First-principles data

- VO2F [Cc]: DD-r2SCANH computed band gap 3.6 eV
- ilmenite-type NiMnO₃: r2SCAN+U electron effective mass 4.28 m_e
- rhombohedral ordered OsGe₀.₂₅Si₀.₇₅ [R3, #146]: r2SCAN electronic permittivity 21.76, lowest optical vibration at Γ 124 cm⁻¹, highest vibration at Γ, with the longitudinal shift 499 cm⁻¹
- monoclinic Cs₂GeO₃ [C2/m, #12]: r2SCAN+rVV10 density 4.95 g/cm³, energy above competing phases -14 meV/atom, cohesive energy 4.31 eV/atom
- tetragonal Th₂CN [I4₁/amd, #141]: r2SCAN magnetic moment 0.0 μB/atom
- hexagonal BaZrGe₃O₉ [P6̄c2, #188]: r2SCAN, for one domain at 0 K size of the longitudinal piezoelectric coefficient d along c 0.0 pC/N
- matlockite-type PbBrF: r2SCAN electronic permittivity by r2SCAN 4.98
- orthorhombic potassium copper indium phosphide (K₂CuInP₂) [Ibam, #72]: r2SCAN magnetic moment 0.0 μB/atom
- Dion–Jacobson layered perovskite RbBiNb₂O₇: HSE06 magnetic moment 0.0 μB/atom
- trigonal bismuth tin sulfide (Bi₂Sn₂S₅) [P3̄m1, #164]: r2SCAN+rVV10 magnetic moment 0.0 μB/atom
- Au2TlBi [Amm2]: r2SCAN formation energy 0.0 eV/atom
- tetragonal KNa₂BP₂ [I4/mmm, #139]: DD-RSH-CAM computed excess of the least direct gap over the band gap by DD-RSH-CAM 0.01 eV
- La3PdAl3Ge2 [P-62m]: r2SCAN volume 23 Å³/atom
- Y2AsI2 [P-3m1]: r2SCAN+rVV10 volume 32 Å³/atom
- rhombohedral bismuth nickel selenide (BiNi₃Se₆) [R3̄, #148]: r2SCAN formation energy -0.3 eV/atom
- orthorhombic potassium copper tantalum sulfide (KCu₂TaS₄) [Ama2, #40]: r2SCAN+rVV10 density-of-states mass of the electrons 3.66 mₑ, electron mass in the lightest direction 1.02 mₑ, electron mass in the heaviest direction 32.51 mₑ, electrons' distance to the next band at their edge 0.34 eV, density-of-states mass of the holes 2.11 mₑ, hole mass in the lightest direction 0.67 mₑ
- 2H-WSeS: HSE06 computed band gap 1.7 eV [experiment: WSeS (P3m1): optical gap = 1.89 eV (film, 1 layer, 4 K, reflectance contrast and photoluminescence)]
- monoclinic HBO₂ [Cc, #9]: HSE06 computed band gap 9.1 eV
- PbS [Pnma]: r2SCAN+rVV10 magnetic moment 0.0 μB/atom
- monoclinic radium lanthanum tantalum oxide (Ra₂LaTaO₆) [C2/m, #12]: r2SCAN density 8.60 g/cm³, energy above competing phases -46 meV/atom, cohesive energy 6.51 eV/atom
- antiperovskite Na₃OCl: r2SCAN+rVV10 volume 18 Å³/atom [experiment: volume = 18.18 Å³/atom (diffraction)]
- hexagonal Zr₂BTe [P6₃/mmc, #194]: r2SCAN+rVV10 density 6.90 g/cm³, cohesive energy 6.13 eV/atom, states at Fermi level 0.528 per eV per atom
- cubic lithium aluminum germanide (Li₂AlGe) [F4̄3m, #216]: r2SCAN highest vibration at Γ, without the longitudinal shift 342 cm⁻¹, lowest optical vibration 131 cm⁻¹, root-mean-square frequency of the vibrations 221 cm⁻¹
- Na2Ca3AuSb3 [Amm2]: DD-RSH-CAM with spin-orbit coupling computed band gap 1.0 eV